Experiment gives MgLa (Pm-3m) a = 3.98 Å (B2). CsCl-type MgLa was studied in LAK, where its lattice constant a equals 4.040 Å. Within HSE06+D3, Nb<sub>2</sub>Tl<sub>4</sub>S<sub>11</sub> (P-1, triclinic) is found to have a lattice constant a of 7.557 Å, a unit-cell edge length b of 8.748 Å, a cell length c of 13.114 Å, a unit cell angle ∠(b, c) of 73.48 °, an angle β between lattice vectors a and c of 88.34 ° and a lattice angle γ of 86.14 °. In the lab, ZrCl4 (P2/c) shows a = 6.361, b = 7.407, c = 6.256 Å (X-ray diffraction, on the paper's own axes). Within r2SCANh, ZrCl<sub>4</sub> (P2/c, monoclinic) is found to have a lattice constant a of 6.512 Å, a unit-cell edge length b of 7.617 Å, a cell length c of 6.280 Å and an angle β between lattice vectors a and c of 108.28 °. Experiment gives IrAs3 (Im-3) a = 8.467 Å. Within r2SCAN meta-GGA, IrAs3 (Im-3) is found to have a lattice constant a of 8.514 Å. Experiment gives ThOS (P4/nmm) a = 3.973, c = 6.733 Å (PbFCl type, single crystal). ThOS (P4/nmm, tetragonal) was studied in MS2, where its lattice constant a equals 3.953 Å and its cell length c equals 6.736 Å. Measurements on GaSb (F-43m) find a = 6.095 Å (zincblende). Within r2SCAN0, GaSb is found to have a lattice constant a of 6.096 Å. FeTe<sub>2</sub>O<sub>5</sub>Br (P2<sub>1</sub>/c, monoclinic) was studied in DFT (PBE), where its lattice constant a equals 13.648 Å, its unit-cell edge length b equals 6.693 Å, its cell length c equals 14.733 Å and its angle β between lattice vectors a and c equals 108.15 °. In the lab, Sn2BaS5 (Pccn) shows a = 6.674, b = 10.607, c = 11.394 Å (293 K, diffraction, on the paper's own axes). Within DFT (PBE), Sn<sub>2</sub>BaS<sub>5</sub> (Pccn, orthorhombic) is found to have a lattice constant a of 6.746 Å, a unit-cell edge length b of 10.850 Å and a cell length c of 11.658 Å. Experimentally, OsSb2 (Pnnm) has a = 5.938, b = 6.696, c = 3.204 Å (298 K, diffraction, on the paper's own axes). OsSb<sub>2</sub> (Pnnm, orthorhombic) was studied in r2SCAN meta-GGA, where its lattice constant a equals 5.969 Å, its unit-cell edge length b equals 6.727 Å and its cell length c equals 3.244 Å. Experiment gives PbMg2 (Fm-3m) a = 6.836 Å (antifluorite, 298 K). Within B3LYP, antifluorite PbMg<sub>2</sub> is found to have a lattice constant a of 6.889 Å. In experiments on Sm2O3 (C2/m), a = 14.16, b = 3.621, c = 8.84 Å (powder X-ray diffraction, on the paper's own axes). Within AM05, monoclinic Sm<sub>2</sub>O<sub>3</sub> is found to have a lattice constant a of 14.165 Å, a unit-cell edge length b of 3.596 Å, a cell length c of 8.810 Å and an angle β between lattice vectors a and c of 100.00 °. Measurements on PbCsCl3 (Pm-3m) find a = 5.605 Å (cubic). α-PbCsCl<sub>3</sub> was studied in BEEF-vdW, where its lattice constant a equals 5.783 Å.